Calculated properties

compound, symmetry, measured, method, V/N [A^3/atom]
BaIn2Al2, I4/mmm, -, r2SCAN meta-GGA, 27
DyMg3, Fm-3m, volume = 23.99 Å³/atom (diffraction), r2SCAN+rVV10, 24
SrSn2P2, R-3m, -, vdW-DF-cx, 26
NiSn, P63/mmc, volume = 18.18 Å³/atom (diffraction), r2SCAN meta-GGA, 17
β-GaS, P63/mmc, volume = 21.57 Å³/atom (diffraction), r2SCAN+rVV10, 22
Zr5Ga3, P63/mcm, -, r2SCAN meta-GGA, 20
ZrTe2, P-3m1, -, vdW-DF-cx, 29
NaSrGaF6, P212121, -, r2SCAN meta-GGA, 14
Nd4AsTe3, C2/m, -, r2SCAN+rVV10, 31
YFeSbO6, C2, -, r2SCAN meta-GGA, 12
TaGa2, Cmmm, -, optB86b-vdW, 16
Hf3Ir, I-42m, -, r2SCAN+rVV10, 20
RbY3S4, R-3m, -, r2SCAN meta-GGA, 24
CuPS, Pnma, -, rev-vdW-DF2, 18
Ru2VGa, Fm-3m, -, r2SCAN meta-GGA, 13
α-KNO3, Pnma, "volume = 15.96 Å³/atom (298 K, diffraction)", HSE06+D3, 15